DFT results

At the DFT-PBE level, a hexagonal CaFCl(11-20) slab in #194 (3.9 Å film) shows a valence band maximum below the vacuum level of 8.07 eV. According to PBE0@PBE, an orthorhombic YIn2N3(010) slab in #71 (7.2 Å film) has a valence band maximum below the vacuum level of 5.01 eV. At the rev-vdW-DF2 level, a two-dimensional (2D) nanosheet of theophrastite (H2NiO2) (4 layers) shows a valence band maximum below the vacuum level of 2.60 eV. According to DFT-HSE06, a (111)-oriented film of caesium hexachlorogermanate (about 11 Å thick, with Li for the outermost Cs) has a valence band maximum below the vacuum level of 8.68 eV. According to HSE06@PBE, a sheet of Sb2Se3 in Pnma (1 layer) has a valence band maximum below the vacuum level of 5.48 eV. When Sb2Se3 (orthorhombic, Pbnm setting, Pnma) is measured, the ionisation energy is 5.13 eV ((100) face, XPS valence band edge and secondary electron cut-off). At the DFT-PBEsol level, a rhombohedral LiInAsCl(11-20) slab in #160 (8.4 Å film) shows a valence band maximum below the vacuum level of 5.20 eV. At the DFT (LDA) level, the (11-20) surface of Si3Ge2Sn in P3m1 (8.1 Å film, hydrogen-capped) shows a valence band maximum below the vacuum level of 4.48 eV. According to DFT-PBE, the (11-20) surface of In2PSb in R3m (4.4 Å film) has a valence band maximum below the vacuum level of 5.08 eV. According to PBE+D3, a trigonal InGaAlN3(11-20) slab in #156 (4.9 Å film) has a valence band maximum below the vacuum level of 5.11 eV. At the DFT (LDA) level, a tetragonal ordered Sc0.5Al0.5N(110) slab in #123 (6.5 Å film) shows a valence band maximum below the vacuum level of 3.80 eV. At the DFT (LDA) level, a sheet of GeSb2Te4 in R3m (1 layer) (remark: doubtful) shows a valence band maximum below the vacuum level of 4.76 eV. At the DFT-PBEsol level, a monoclinic PbZnS2(010) slab in #8 (7.6 Å film) (remark: doubtful: the cells may differ in a second way, such as a distortion that only some of them made, so their differences needn't come from the stated change) shows a valence band maximum below the vacuum level of 5.30 eV. At the WC level, a two-dimensional (2D) nanosheet of molybdenum sulfoselenide (remark: doubtful) shows a valence band maximum below the vacuum level of 5.75 eV. According to r²SCAN+D3(BJ), the (010) surface of BiSb3SeTe5 in Cm (8.5 Å film) has a valence band maximum below the vacuum level of 5.14 eV. At the WC level, a wurtzite cadmium(II) telluride(10-10) slab (7.9 Å film) shows a valence band maximum below the vacuum level of 5.32 eV. In the lab, CdTe (F-43m) shows an ionisation energy of 5.7 eV. At the DFT (LDA) level, a two-dimensional (2D) nanosheet of monoclinic Bi2TeSe2 in #12 (2 layers) shows a valence band maximum below the vacuum level of 5.50 eV. At the SCAN level, a rock salt lead monoselenide(001) slab (15.5 Å film) shows a valence band maximum below the vacuum level of 4.76 eV. According to PBEsol+D3(BJ), a two-dimensional (2D) nanosheet of triclinic arsenious sulfide in #2 (2 layers) has a valence band maximum below the vacuum level of 5.29 eV. At the DFT (LDA) level, a tetragonal ordered Sn0.25Si0.25Ge0.5(110) slab in #122 (4.2 Å film, hydrogen-capped) shows a valence band maximum below the vacuum level of 4.81 eV. At the DFT (LDA) level, a sheet of In2SeS in P3m1 (4 layers) (remark: doubtful) shows a valence band maximum below the vacuum level of 6.11 eV. At the DFT-PBEsol level, the (10-10) face of bromellite (beryllium monoxide) (11.7 Å film) shows a valence band maximum below the vacuum level of 7.10 eV. According to DFT-PBE, an orthorhombic SiWO4(100) slab in #65 (6.4 Å film) has a valence band maximum below the vacuum level of 4.89 eV. According to r²SCAN+rVV10, a hexagonal aluminium monoxycarbide(11-20) slab in #187 (8.6 Å film) has a valence band maximum below the vacuum level of 5.33 eV. According to WC, an orthorhombic ordered Hf0.5Zr0.5O2(010) slab in #65 (13.8 Å film) has a valence band maximum below the vacuum level of 7.28 eV. According to DFT-PBE, a cubic Cs2MoTlF6(110) slab in #225 (6.8 Å film) has a valence band maximum below the vacuum level of 2.93 eV. At the DFT-r2SCAN level, a tetragonal CsRbFCl(110) slab in #99 (12.6 Å film) shows a valence band maximum below the vacuum level of 6.11 eV. According to DFT-PBE, an orthorhombic titanium(IV) oxide(001) slab in #62 (13.5 Å film) has a valence band maximum below the vacuum level of 6.63 eV. When TiO2 (P42/mnm) is measured, the ionisation energy is 7.36 eV (single crystal, (001) face, photoelectron spectroscopy). At the PBE0@PBE level, a cubic gallium monophosphide(110) slab (7.8 Å film) shows a valence band maximum below the vacuum level of 6.16 eV. Measurements on it find an ionisation energy of 5.98 eV (single crystal, (110) face, 1x1 surface). At the DFT-HSE06 level, a rock salt rubidium chloride(001) slab (6.5 Å film) shows a valence band maximum below the vacuum level of 6.92 eV. At the PBE+D3(BJ) level, a two-dimensional (2D) nanosheet of 1T-SnSSe (3 layers) (remark: doubtful) shows a valence band maximum below the vacuum level of 5.65 eV. According to DFT-r2SCAN, a trigonal ordered Ga0.5Al0.5P(11-20) slab in #156 (7.8 Å film) has a valence band maximum below the vacuum level of 5.98 eV. According to DFT-r2SCAN, a two-dimensional (2D) nanosheet of rhombohedral GeBi2Te4 in #160 (1 layer) (remark: doubtful) has a valence band maximum below the vacuum level of 4.78 eV.